Calculated properties

Calculations on Li2VO2F (No. 63) with r2SCAN+U yield a net magnetization of 0.0 μB/atom. Calculations on PtSc2S4 (No. 2) with r2SCAN+rVV10 yield a computed Eg^dir of 0.89 eV. With r2SCAN, we obtain for CoZn2 (Fm-3m) (no spin) a ΔHf of 0.4 eV per atom. With r2SCAN+rVV10, we obtain for Sc2SbS7 (No. 5) a crystallographic density Dx of 3.11 g cm⁻³ and an atomisation energy per atom of 4.38 eV per atom. With HSE06, we obtain for (NH4)2Rb3Al4TaF22 (No. 1) a computed band-gap energy of 4.5 eV. Calculations on CsVF3 (P63/mmc) with r2SCAN+U yield a ΔHf of -3.0 eV per atom. Calculations on CuInO3 (R3c) with r2SCAN+U yield a ΔHf of -1.2 eV per atom. With r2SCAN+rVV10, we obtain for SiAs2Se5 (C2) a volume per atom of 32 A^3/atom. With r2SCAN+rVV10, we obtain for YMnTe3 (No. 63) a volume per atom of 27 A^3/atom. With r2SCAN, we obtain for Cu2CoSiTe4 (No. 121) a site magnetic moment (max.) of 2.21 μ_B, a magnetization of 0.00 T and an energy advantage of parallel spin alignment over the best alternative arrangement of -51 meV per magnetic atom. With r2SCAN, we obtain for Ca2SnSiTe6 (No. 12) a ΔHf of -0.8 eV per atom. Calculations on Be2SiO4 (I-42d) with r2SCAN yield a volume per atom of 8 A^3/atom. In the lab, Be2SiO4 (R-3) shows a volume of 8.85 Å³/atom (diffraction).